KSbF₆ (space group R3̄m, #166) by r²SCAN0 -> formation energy -2.8 eV/atom
V₂MnO₆ (space group C2/m, #12) by PBE+U (remark: the magnetic order is undecided) -> total magnetic moment per atom 0.6 μ_B/atom
rocksalt CsCl by HSE06 -> computed minimum direct band gap 6.20 eV [experiment: CsCl (CsCl type, Pm-3m): band gap = 8.3 eV (mostly low-temperature values)]
rocksalt NaBr (space group Fm3̄m, #225) by PBE -> formation energy -1.6 eV/atom [experiment: formation enthalpy = -361 kJ/mol (compiled standard enthalpy)]
Cd₂SrAs₂ (space group I4/mmm, #139) by r2SCAN -> formation energy -0.6 eV/atom
MnNi₂Cu₂F₁₀ (space group P2₁/c, #14), element: Cu by r²SCAN+U+V -> average linear-response Hubbard U (r2SCAN) 6.49 eV, average metal–ligand intersite Hubbard V from linear response (r2SCAN) 0.91 eV
VIBr₂ (space group C2/c, #15) by r²SCAN+rVV10 -> total magnetic moment per atom 0.5 μ_B/atom
spinel Cr₂MnS₄ (space group Fd3̄m, #227) by r2SCAN -> volume 18 Å³/atom [experiment: volume = 18.45 Å³/atom (diffraction)]
KGeI₃ (space group P2₁/m, #11) by HSE06 -> computed minimum direct band gap 2.89 eV
Ni₃LiB₂ (space group P6₂22, #180) by r2SCAN -> total magnetic moment per atom 0.0 μ_B/atom
orthorhombic BaF2 (space group Pnma) by HSE06 -> total magnetic moment per atom 0.0 μ_B/atom
alpha-PbO2-type SnO2 (space group Pbcn) by HSE06 -> volume 12 Å³/atom [experiment: SnO2 (P42/mnm): volume = 11.91 Å³/atom (diffraction)]
Na2Fe5O8 (space group P1) by r2SCAN -> volume 13 Å³/atom
LuLiF₄ (space group I4₁/a, #88) by an optimally tuned hybrid with spin-orbit coupling -> computed band gap 13.3 eV [experiment: band gap = 10.4 eV (scheelite, single crystal)]
MnKO₂ (space group Pmn2₁, #31) by r²SCAN+U+rVV10 -> computed minimum direct band gap 2.33 eV
Zr₂Sc₃P₄ (space group C2/m, #12) by r²SCAN+rVV10 -> ρ_calc 4.08 g/cm^3, decomposition energy (negative if stable) 90 meV atom⁻¹, cohesion energy 5.77 eV/atom, N(EF) 0.36 per eV per atom
Bi₂CaSr₃ (space group Immm, #71) by r2SCAN -> bulk modulus 30 GPa
Na7Li5O6 (space group C2) by HSE06 -> computed minimum direct band gap 4.28 eV
ReCaN₃ (space group C2/c, #15) by HSE06 -> computed minimum direct band gap 2.96 eV
Ca₃B₂O₄F₄ (space group C2, #5) by r²SCAN+rVV10 -> ρ_calc 3.00 g/cm^3, decomposition energy (negative if stable) 125 meV atom⁻¹, cohesion energy 6.09 eV/atom
Al₃Zn₂Mn₈Nb₃ (space group I4/mmm, #139) by r2SCAN -> total magnetic moment per atom 1.4 μ_B/atom
AgBaSF (space group P4/nmm, #129) by DD-r²SCANH with spin-orbit coupling -> bandgap difference (lowest direct − fundamental, DD-r2SCANH) 0.00 eV
Na2Pd(SeO4)2 (space group P-1) by HSE06 -> computed band gap 3.8 eV
Co₂RbAs₂ (space group I4/mmm, #139) by r2SCAN -> ρ_calc 5.81 g/cm^3, decomposition energy (negative if stable) -50 meV atom⁻¹, cohesion energy 3.55 eV/atom, N(EF) 0.36 per eV per atom
TaAgS₃ (space group C2/m, #12) by r2SCAN -> volume 20 Å³/atom [experiment: TaAgS3 (Cmc21): volume = 18.39 Å³/atom (diffraction)]
LaPbCsF₆ (space group Cmcm, #63) by PBE -> total magnetic moment per atom 0.0 μ_B/atom
HfSi (space group Pm3̄m, #221) by PBE -> total magnetic moment per atom 0.0 μ_B/atom
ZnHg₂Te₂Cl₂ (space group I2₁2₁2₁, #24) by PBE -> total magnetic moment per atom 0.0 μ_B/atom
Cs2Ag2MnTe4 (space group C222) by r2SCAN -> ρ_calc 5.40 g/cm^3, decomposition energy (negative if stable) 67 meV atom⁻¹, cohesion energy 2.81 eV/atom, N(EF) 0.47 per eV per atom
V₂TiO₅ (space group C2/c, #15) by PBE -> formation energy -2.5 eV/atom
CdCl2-type CoCl2 (space group R-3m) by HSE06 -> computed band gap 4.2 eV [experiment: optical gap = 3.35 eV (single crystal, charge-transfer absorption edge)]
KPdPtZn3 (space group P-6m2) by r2SCAN -> shear modulus 33 GPa, elastic modulus (E) 86 GPa